Computed values

crystal  space group  measured  theory  remark  result
monoclinic CuGaTeS  #9  -  HSE06 hybrid DFT  -  highest vibration at Γ, without the longitudinal shift, in HSE06 328 cm⁻¹; strength of the strongest infrared line in HSE06 264 km/mol per formula unit; strength per volume of all the infrared lines in HSE06 9.70 km/mol per Å³; share of the strongest infrared line in the strength of all, in HSE06 30 %; frequency of the strongest infrared line in HSE06 328 cm⁻¹
tetragonal silver copper aluminum sulfide AgCuAl₂S₄  #82  -  HSE06 hybrid DFT  -  highest vibration at Γ, without the longitudinal shift, in HSE06 451 cm⁻¹; strength of the strongest infrared line in HSE06 1311 km/mol per formula unit; strength per volume of all the infrared lines in HSE06 17.77 km/mol per Å³; share of the strongest infrared line in the strength of all, in HSE06 46 %; frequency of the strongest infrared line in HSE06 436 cm⁻¹
orthorhombic rubidium terbium zinc telluride RbTbZnTe₃  #63  -  HSE06 hybrid DFT  -  highest vibration at Γ, without the longitudinal shift, in HSE06 187 cm⁻¹; scattering efficiency of the strongest Raman line above 50 cm⁻¹ in HSE06 486.6 10⁻⁹ per cm and steradian; scattering efficiency of all the Raman lines above 50 cm⁻¹, longitudinal ones aside, in HSE06 1231.5 10⁻⁹ per cm and steradian; share of the strongest Raman line in the spectrum's area, in HSE06 40 %; frequency of the strongest Raman line in HSE06 123 cm⁻¹
zinc-blende GaN  F-43m  highest zone-centre phonon 552 cm⁻¹  HSE06 hybrid DFT  -  highest vibration at Γ, without the longitudinal shift, in HSE06 550 cm⁻¹; strength of the strongest infrared line in HSE06 1808 km/mol per formula unit; strength per volume of all the infrared lines in HSE06 79.47 km/mol per Å³; share of the strongest infrared line in the strength of all, in HSE06 100 %; frequency of the strongest infrared line in HSE06 550 cm⁻¹
wolframite-type NiWO₄  -  highest zone-centre phonon 891 cm⁻¹ (wolframite, monoclinic, powder, Raman)  HSE06 hybrid DFT  -  highest vibration at Γ, without the longitudinal shift, in HSE06 915 cm⁻¹; scattering efficiency of the strongest Raman line above 50 cm⁻¹ in HSE06 848.8 10⁻⁹ per cm and steradian; scattering efficiency of all the Raman lines above 50 cm⁻¹, longitudinal ones aside, in HSE06 1892.2 10⁻⁹ per cm and steradian; share of the strongest Raman line in the spectrum's area, in HSE06 45 %; frequency of the strongest Raman line in HSE06 915 cm⁻¹
pyrophanite (MnTiO₃)  -  highest zone-centre phonon 684 cm⁻¹ (ilmenite, ceramic, 300 K, Raman spectroscopy)  HSE06 hybrid DFT  -  highest vibration at Γ, without the longitudinal shift, in HSE06 699 cm⁻¹; scattering efficiency of the strongest Raman line above 50 cm⁻¹ in HSE06 1303.2 10⁻⁹ per cm and steradian; scattering efficiency of all the Raman lines above 50 cm⁻¹, longitudinal ones aside, in HSE06 2588.8 10⁻⁹ per cm and steradian; share of the strongest Raman line in the spectrum's area, in HSE06 50 %; frequency of the strongest Raman line in HSE06 699 cm⁻¹
CaCo2O4  Pnma  -  HSE06 hybrid DFT  -  highest vibration at Γ, without the longitudinal shift, in HSE06 708 cm⁻¹; scattering efficiency of the strongest Raman line above 50 cm⁻¹ in HSE06 209.6 10⁻⁹ per cm and steradian; scattering efficiency of all the Raman lines above 50 cm⁻¹, longitudinal ones aside, in HSE06 721.8 10⁻⁹ per cm and steradian; share of the strongest Raman line in the spectrum's area, in HSE06 29 %; frequency of the strongest Raman line in HSE06 660 cm⁻¹
rhombohedral Eu₂AsCl  #166  -  HSE06 hybrid DFT  -  highest vibration at Γ, without the longitudinal shift, in HSE06 164 cm⁻¹; scattering efficiency of the strongest Raman line above 50 cm⁻¹ in HSE06 2350.6 10⁻⁹ per cm and steradian; scattering efficiency of all the Raman lines above 50 cm⁻¹, longitudinal ones aside, in HSE06 2589.4 10⁻⁹ per cm and steradian; share of the strongest Raman line in the spectrum's area, in HSE06 91 %; frequency of the strongest Raman line in HSE06 118 cm⁻¹
rhombohedral AgNO₃  #161  -  HSE06 hybrid DFT  relaxed again into space group R-3c, with a volume 11% larger than its try's  highest vibration at Γ, without the longitudinal shift, in HSE06 1404 cm⁻¹; strength of the strongest infrared line in HSE06 2779 km/mol per formula unit; strength per volume of all the infrared lines in HSE06 42.46 km/mol per Å³; share of the strongest infrared line in the strength of all, in HSE06 94 %; frequency of the strongest infrared line in HSE06 1391 cm⁻¹
monoclinic barium yttrium bismuth oxide Ba₂YBiO₆  #12  -  HSE06 hybrid DFT  -  highest vibration at Γ, without the longitudinal shift, in HSE06 706 cm⁻¹; strength of the strongest infrared line in HSE06 1103 km/mol per formula unit; strength per volume of all the infrared lines in HSE06 53.72 km/mol per Å³; share of the strongest infrared line in the strength of all, in HSE06 13 %; frequency of the strongest infrared line in HSE06 553 cm⁻¹
pyrochlore Hg₂Ni₂OF₆  -  -  HSE06 hybrid DFT  -  highest vibration at Γ, without the longitudinal shift, in HSE06 507 cm⁻¹; scattering efficiency of the strongest Raman line above 50 cm⁻¹ in HSE06 223.8 10⁻⁹ per cm and steradian; scattering efficiency of all the Raman lines above 50 cm⁻¹, longitudinal ones aside, in HSE06 303.2 10⁻⁹ per cm and steradian; share of the strongest Raman line in the spectrum's area, in HSE06 74 %; frequency of the strongest Raman line in HSE06 184 cm⁻¹
HfZr2Se6  P-3m1  -  HSE06+D3  -  highest vibration at Γ, without the longitudinal shift, in HSE06 284 cm⁻¹; share of the strongest infrared line in the strength of all, in HSE06 65 %; strength of the strongest infrared line in HSE06 3013 km/mol per formula unit; strength per volume of all the infrared lines in HSE06 21.83 km/mol per Å³; frequency of the strongest infrared line in HSE06 126 cm⁻¹